Calculated properties

DFT (r2SCAN) predicts that LaPtSb in F-43m has a modulus of rigidity (G) of 28 GPa and a Young's modulus E of 75 GPa.

r2SCAN+U gives Li₂Ni₂(SO₄)₃ in Pbcn a ΔEf of -1.73 eV per atom.

DFT (r2SCAN) gives Mo₇C₂ in Cmc2₁ a ΔEf of 0.00 eV per atom.

In the lab, LuNiO3 (P21/c) shows a volume of 10.31 Å³/atom (diffraction). r2SCAN+U predicts that LuNiO₃ in P2₁/c has a V/N of 10.3 Å³ per atom.

DFT (r2SCAN) gives MgTi4Mn2 in I4/mmm a modulus of rigidity (G) of 31 GPa and a Young's modulus E of 83 GPa.

DFT (r2SCAN) predicts that HfV6Rh in P4/nmm has a V/N of 14.5 Å³ per atom.

DFT (r2SCAN) predicts that NbWMn₄ in F-43m has a site magnetic moment (max.) of 2.89 μB, a μ_0M_s of 0.00 T, an absolute value of the spin polarization at EF of 0.00 % and a ferromagnetic stabilization energy relative to the lowest competing magnetic order of -90 meV per magnetic atom.

r2SCAN+rVV10 gives CsTl₂Fe₃O₆ in P321 a stabilisation energy of the lowest-energy order found (collinear or non-collinear) with respect to the candidate's own magnetic order of 0.0 meV per magnetic atom, an energy gain of noncollinear order at fixed geometry of 0.0 meV per magnetic atom, a stabilisation energy of non-collinear magnetic order with respect to the lowest-energy collinear order of 0.0 meV per magnetic atom, an energy gain of noncoplanar order over the lowest coplanar or collinear state of 0.0 meV per magnetic atom, a stabilization energy of the lowest collinear or noncollinear state relative to the ferromagnet of 463 meV per magnetic atom and a magnetisation μ₀M with spins free to rotate of 0.00 T.